Ag3InAl2Se6 [I-4], Zn substituting for Al (site 3 of 3), 1 in 4 / PET-MAD-S 1.6+D3(BJ) (machine-learned potential) / substitution energy: 1.27 eV
Mg2MnI4Br2 [C2/m] / SCAN+rVV10 / volume: 31.9 Å³/atom
(11-20) trigonal Co2PtNiCu4 surface [P3m1, #156], 3.8 Å thick / r²SCAN / surface energy: 1.98 J/m2
monoclinic InAl2As3 [Cc, #9] / r²SCAN+D4 / volume: 24.3 Å³/atom
InGa6P7 [R3], Al substituting for Ga (site 1 of 2), 16.7% Al / HSE06 / lattice constant a: 10.34 Å / lattice constant c: 9.576 Å / mean distance from the doped site to its 4 nearest neighbours: 2.371 Å / change in volume per atom: 0.072 %
rhombohedral LiNi2IO6 [R3, #146], neutral nickel-on-iodine antisite (NiI), calculated in a cell of 40 atoms / r²SCANh (remark: doubtful) / calculated widest gap near the Fermi level: 1.365 eV
Mg2Y3Sc [P4/mmm], (101) surface, 10.4 Å film / v2-sregTM / density of states within about 0.2 eV of the Fermi level: 1.513 states/eV per atom
tetragonal CrAu8 [I4/mmm, #139] / r²SCAN / formation energy: -0.04 eV/atom
orthorhombic Si3C4 [Imm2, #44], boron replacing carbon (BC) (site 6 of 8), 6.25% B-doped / r²SCAN / lattice constant a: 2.959 Å / lattice constant b: 3.040 Å / lattice constant c: 31.07 Å / mean distance from the doped site to its 4 nearest neighbours: 1.891 Å / change in volume per atom: 1.753 %
Ga2Se5 [C2/m] / r²SCAN+D4 / volume: 25.1 Å³/atom
tetragonal Sr2Pd4P3Sb [P-4m2, #115], neutral palladium monovacancy (VPd) (site 3 of 3), 30-atom cell, chemical potentials of the pure elements / r²SCAN+SOC (remark: doubtful: it includes the strain energy of another functional's geometry) / formation energy: 0.77 eV
HfNbAg, (100) thin film, roughly 8 Å in thickness, outermost Ag sites occupied by Au / r²SCAN / work function: 3.76 eV
tetragonal HfCrN [P4/nmm, #129] / PBEsol / density of states within about 0.2 eV of the Fermi level: 0.529 states/eV per atom
orthorhombic BeHgZnS3 [Imm2, #44], antimony replacing sulfur (SbS) (next to 2 Be), substituted fraction x = 1/15 / r²SCAN / net spin moment of the cell: 1 μB / largest spin moment on one atom: 0.167 μB
(11-20) rhombohedral K4CdBi2 surface [R-3m, #166], 15.2 Å thick / HSE06 / mean distance to the nearest neighbour: 3.211 Å / distance between the film's outermost nuclei: 12.35 Å / shortest distance between two atoms: 2.739 Å
orthorhombic Nb3V2W3 [Cmmm, #65] / HISS / volume: 15.9 Å³/atom
Ag4Hg2Sn2SeS3Te4 [Cm] / PET-OMAD-S (machine-learned potential) / formation energy: -0.14 eV/atom
monoclinic BaLaCuS3 [P21/m, #11] / PBEsol / shear modulus (Hill average): 28.99 GPa / Young's modulus (Hill average): 74.20 GPa / Poisson's ratio (Hill average): 0.280 / longitudinal speed of sound in a polycrystal: 4.459 km/s / transverse speed of sound in a polycrystal: 2.466 km/s
rhombohedral Zr4NbN5 [R-3m, #166], neutral niobium-on-zirconium antisite (NbZr) (site 1 of 2), calculated in a cell of 30 atoms / r²SCAN+SOC / density of states within about 0.4 eV of the Fermi level: 0.301 states/eV per atom
tetragonal SrMgPt2Zn [I-4m2, #119] / HSE06 (remark: doubtful: it includes the strain energy of another functional's geometry) / formation energy: -0.81 eV/atom
triclinic In5Al3As6Sb2 [P1, #1], neutral antimony interstitial (Sb_{i}), 32-atom cell, chemical potentials of the pure elements / MACE-MPA-0 (machine-learned potential) (remark: doubtful: the cell, or its vacuum, may be too small for this result) / formation energy: 2.97 eV
orthorhombic TiBr2I [Amm2, #38], neutral iodine interstitial (I_{i}), calculated in a cell of 32 atoms / r²SCAN+D3(BJ) / largest shift of a host atom: 1.736 Å
monoclinic Al2Ga3P2As3 [Cm, #8] / mBEEF (remark: doubtful) / electron effective mass: 0.20 m_e
tetragonal SnTiO3 [P4mm] / LDA / calculated band gap: 0.89 eV [measured: SnTiO3 (R-3): band gap 1.82 eV (powder, diffuse reflectance)]
monoclinic Rb2ThAg2Se4 [C2/m, #12], antimony replacing selenium (SbSe) (4-fold site), 12.5% Sb-doped / PBEsol / calculated gap between filled and empty levels: 0.000 eV
(100) orthorhombic Pd2PtSn2 surface [Cmc21, #36], 4.3 Å thick / PBEsol / work function: 4.56 eV
Li2IrCl6 [R-3] / r²SCAN (remark: doubtful: it includes the strain energy of another functional's geometry) / formation energy: -1.28 eV/atom
orthorhombic Ni6Co4CuAl [Imm2, #44] / PBEsol / density: 8.832 g/cm³ / mean distance to the nearest neighbour: 2.438 Å / lattice constant a: 3.480 Å / lattice constant b: 7.015 Å / lattice constant c: 10.45 Å / mean distance from Cu to its 12 nearest neighbours: 2.473 Å
(110) monoclinic Pb4SnSSe4 surface [C2/m, #12], 8.1 Å thick / HSE06 / calculated smallest direct gap: 1.553 eV
(10-10) rhombohedral BaCu2Al surface [R-3m, #166], 6.2 Å thick / HSE06 / calculated band gap: 0.00 eV
cubic Sr2AgBi [Fm-3m, #225], neutral interstitial hydrogen atom (H_{i}), calculated in a cell of 32 atoms / LDA / calculated gap between filled and empty levels: 0.000 eV
(110) cubic Cr2CoGe surface [F-43m, #216], 6.0 Å thick / PBEsol+DMFT / largest lasting moment of a d shell in the paramagnet: 2.826 μB / largest instantaneous moment of a d shell: 3.293 μB